Task: estimate the LDA (VWN) result for TiCo (#221).
Answer: near-Fermi-level density of states (DOS, window half-width ≈ 0.4 eV) 1.294 states/eV per atom and max. atomic spin moment m_s 0.000 μB

Task: estimate the r²SCAN result for LiZn₂O₃ (#15) (-2.4% [010] uniaxial strain) (remark: doubtful).
Answer: near-Fermi-level density of states (DOS, window half-width ≈ 0.4 eV) 0.522 states/eV per atom

Task: estimate the rSCAN result for TaNbC₂ (#174).
Answer: near-Fermi-level density of states (DOS, window half-width ≈ 0.4 eV) 0.449 states/eV per atom

Q: What does vdW-DF-cx give for Sn₂Si₆C₅Ge₃ (#156) (+3% shear deformation between [1-100] and [0001])?
A: The near-Fermi-level density of states (DOS, window half-width ≈ 0.4 eV) is 0.164 states/eV per atom.

Task: estimate the WC result for Ta₅Pt₃Si₈ (#6) ((001) plane strained biaxially by +2.25%, remaining dimensions unchanged).
Answer: near-Fermi-level density of states (DOS, window half-width ≈ 0.4 eV) 0.443 states/eV per atom

Q: What does GFN1-xTB (tight binding) give for SnSi5C3Ge3 (P3m1) (+0.5% uniaxial strain along [0001])?
A: The near-Fermi-level density of states (DOS, window half-width ≈ 0.4 eV) is 0.103 states/eV per atom, the strain energy per atom is 0.259 meV per atom and the longitudinal stress in uniaxial tension (+) or compression (−) is 0.914 GPa.

Q: What does PBEsol give for Nb₆Co₇ mu phase ((0001) plane strained biaxially by +3%, remaining dimensions unchanged)?
A: The near-Fermi-level density of states (DOS, window half-width ≈ 0.4 eV) is 1.284 states/eV per atom, the spin polarization around the Fermi energy is -6.23 %, the max. atomic spin moment m_s is 1.068 μB and the average in-plane stress (σ_xx + σ_yy)/2 (tensile > 0) is 13.90 GPa.

Task: estimate the r²SCAN result for LiMnVF₆ (#102) ((110) plane strained biaxially by -2.25%).
Answer: near-Fermi-level density of states (DOS, window half-width ≈ 0.4 eV) 0.379 states/eV per atom, spin polarization around the Fermi energy 100 %, max. atomic spin moment m_s 4.561 μB, strain energy per atom 7.789 meV per atom and average in-plane stress (σ_xx + σ_yy)/2 (tensile > 0) -4.592 GPa

Task: estimate the PBE result for TaAl₅ (#164).
Answer: near-Fermi-level density of states (DOS, window half-width ≈ 0.4 eV) 0.471 states/eV per atom

Task: estimate the LDA result for LaFeO₃ (#74).
Answer: near-Fermi-level density of states (DOS, window half-width ≈ 0.4 eV) 0.560 states/eV per atom, spin polarization around the Fermi energy -62.35 % and max. atomic spin moment m_s 2.211 μB
In the lab, LaFeO3 (Pnma) shows an ordered moment of 3.77 μB (powder, for Fe, time-of-flight neutron diffraction).

Task: estimate the optB86b-vdW result for Mg5Cu2O7 (C2/m).
Answer: near-Fermi-level density of states (DOS, window half-width ≈ 0.4 eV) 0.284 states/eV per atom, spin polarization around the Fermi energy -26.18 % and max. atomic spin moment m_s 0.367 μB

Q: What does PW91 give for Mo3Si5C8 (P3m1) (+2% biaxial strain in the (10-10) plane)?
A: The near-Fermi-level density of states (DOS, window half-width ≈ 0.4 eV) is 0.405 states/eV per atom.

Task: estimate the PBEsol result for Co₂Al₁₃Cd (#38) ((001) plane strained biaxially by +1%).
Answer: near-Fermi-level density of states (DOS, window half-width ≈ 0.4 eV) 0.451 states/eV per atom

Task: estimate the LDA result for Mo₃ReS₈ (#187) (-1.5% [1-100] uniaxial strain).
Answer: near-Fermi-level density of states (DOS, window half-width ≈ 0.4 eV) 0.244 states/eV per atom

Task: estimate the PW91 result for L10 PtFe (#123).
Answer: near-Fermi-level density of states (DOS, window half-width ≈ 0.4 eV) 1.044 states/eV per atom and max. atomic spin moment m_s 2.955 μB
In the lab, PtFe (P4/mmm) shows an ordered moment of 2.8 μB (for Fe, by neutron diffraction, on a bulk sample).

Task: estimate the PBE+D3(BJ) result for WVS₄ (#164).
Answer: near-Fermi-level density of states (DOS, window half-width ≈ 0.4 eV) 0.264 states/eV per atom, spin polarization around the Fermi energy -19.03 % and max. atomic spin moment m_s 0.713 μB